{"formula": "ordered RbIn0.5Al0.5Sn2", "sg": "#4", "xc": "DFT-r2SCAN", "net spin moment [μB/atom]": 0.00}
{"formula": "Mg3GeN", "sg": "#221", "case": "(1 1 1) surface", "xc": "DFT-r2SCAN", "WF [eV]": 4.25}
{"formula": "GaRa3N3", "sg": "#62", "case": "temperature: 900, bands: hse06, carriers: electrons, doping: 19", "xc": "AMSET without the carriers' screening of phonons (r2SCAN's bands fitted to HSE06's, without spin-orbit coupling)", "thermoelectric power from AMSET for 10¹⁹ electrons/cm³ at 900 K [uV/K]": -250, "peak n-type thermoelectric power factor S²σ at 900 K from AMSET [μW/(cm K²)]": 3.1, "maximum n-type power factor along the best axis at 900 K (AMSET) [μW/(cm K²)]": 3.6, "ratio of the maximum n-type power factor along the best axis to the worst-axis power factor at the same carrier concentration (AMSET, 900 K)": 1.5, "ZT at optimal n-type doping (T = 900 K, assumed κL)": 0.23}
{"formula": "TiGaAcBaO6", "sg": "#216", "xc": "r2SCANh", "calculated bandgap energy [eV]": 4.44}
{"formula": "olivine-type NiLiPO4", "xc": "r2SCAN+U", "net spin moment [μB/atom]": 0.00}
{"formula": "CsCl2F", "sg": "R3m", "xc": "DFT-r2SCAN", "net spin moment [μB/atom]": 0.00}
{"formula": "NaCaPbInSe4", "sg": "Imma", "xc": "r2SCAN, of the electrons alone, at long wavelengths", "refractive index anisotropy (Δn)": 0.305, "refractive index n": 3.352}
{"formula": "InCd2AgS4", "sg": "#8", "xc": "AMSET without the carriers' screening of phonons (r2SCAN's bands fitted to HSE06's, with spin-orbit coupling)", "AMSET-calculated electron mobility μe at room temperature [cm²/Vs]": 215, "peak n-type thermoelectric power factor S²σ at room temperature from AMSET [μW/(cm K²)]": 2.4, "thermoelectric power from AMSET for 10¹⁹ electrons/cm³ at room temperature [uV/K]": -109, "ZT at optimal n-type doping (T = 300 K, assumed κL)": 0.07, "electron drift mobility along the second-best axis at room temperature from AMSET [cm²/Vs]": 208, "inverse electron lifetime due to polar phonons in the impurity-free crystal at room temperature [per ps]": 41.3}
{"formula": "ZnS", "sg": "P42/mnm", "xc": "HSEsol", "calculated Eg^dir [eV]": 3.43, "ρ_calc [g/cm³]": 3.99, "decomposition energy (negative if stable) [meV/atom]": 51, "lab value": "ZnS (wurtzite, P63mc): density = 4.088 g/cm³; ZnS (β, zincblende, F-43m): band gap = 3.84 eV"}
{"formula": "Gd3CuO6", "sg": "P-1", "xc": "r2SCAN+U", "volume per atom [A^3/atom]": 13.4}
{"formula": "VO2", "sg": "Pmma", "xc": "r2SCAN+U", "volume per atom [A^3/atom]": 9.9, "lab value": "VO2 (P21/c): volume = 9.79 Å³/atom (diffraction)"}
{"formula": "MnGeN2", "sg": "Pna21", "xc": "Meep, on r2SCAN with the gap of HSE06", "extinction ratio of the wire-grid polariser at a wavelength of 193 nm [dB]": 25.1, "wire-grid polarizer transmittance at 193 nm [%]": 31}
{"formula": "Ga2MgSiAs4", "sg": "#121", "xc": "r2SCANh", "heat of formation [eV/atom]": -0.45}
{"formula": "rock-salt CaO", "xc": "DFT-HSE06", "heat of formation [eV/atom]": -3.00, "lab value": "formation enthalpy = -635.09 kJ/mol"}
{"formula": "OF2", "sg": "#41", "xc": "BSE on r2SCAN", "O K-edge linear dichroism [Mb]": 17.79, "redshift of the first oxygen K-edge peak from the conduction band onset by the Bethe-Salpeter equation [eV]": 9.7}
{"formula": "Na5Ge2Se5", "sg": "#2", "case": "(1 2 0) surface", "xc": "r2SCAN+rVV10", "surface energy per unit area [J m-2]": 0.41}
{"formula": "TiMgN2", "sg": "#166", "xc": "DFT-HSE06", "dS/dΩ of the strongest Raman line with ω > 50 cm⁻¹ (HSE06) [10⁻⁹ per cm and steradian]": 1294.3, "sum of HSE06 scattering efficiencies of all Raman peaks above 50 cm⁻¹ excluding longitudinal optical phonons [10⁻⁹ per cm and steradian]": 2337.9, "integrated intensity of the strongest Raman mode normalized to the total spectral area, calculated with HSE06 [%]": 55, "HSE06 maximum zone-center phonon frequency without the non-analytical term correction [1/cm]": 711}
{"formula": "In2Ir3Li3", "sg": "#115", "xc": "r2SCAN+rVV10", "heat of formation [eV/atom]": -0.19}
{"formula": "NbO2", "sg": "#60", "xc": "r2SCAN+rVV10", "site magnetic moment (max.) [μ_B]": 0.47, "magnetization [T]": 0.32, "absolute value of the spin polarization at EF [%]": 67, "min(E_non-FM) − EFM [meV per magnetic atom]": 10}
{"formula": "BaNb3S6", "sg": "P-62m", "xc": "r2SCAN, from the Fermi surface", "average Drude plasma frequency [eV]": 1.95}
{"formula": "V3Mn2F10", "sg": "#12", "case": "temperature: 300", "xc": "Boltzmann equation in r2SCAN+U", "mean relative phonon linewidth at room temperature (r2SCAN+U) [%]": 2.4, "proportion of κ_lat due to intermode phonon tunnelling at room temperature (Boltzmann transport, r²SCAN+U) [%]": 8.59}
{"formula": "GeTe2Se2S6O18F6", "sg": "#2", "case": "gap: HSE06, wavelength: 589, thickness: 500", "xc": "r2SCAN with independent particles and HSE06's gap", "α(589 nm) [per μm]": 0.00, "photovoltaic efficiency limit for an absorber thickness of 500 nm [%]": 8.8, "ion-clamped dielectric constant within the independent-particle approximation (IPA)": 3.31}
{"formula": "ZnBe2Se3", "sg": "Imm2", "xc": "DFT-r2SCAN", "ρ_calc [g/cm³]": 4.69, "decomposition energy (negative if stable) [meV/atom]": 14, "atomization energy per atom [eV/atom]": 3.67}
{"formula": "BeAu2", "sg": "#58", "case": "(1 0 1) surface", "xc": "DFT-r2SCAN", "WF [eV]": 4.92}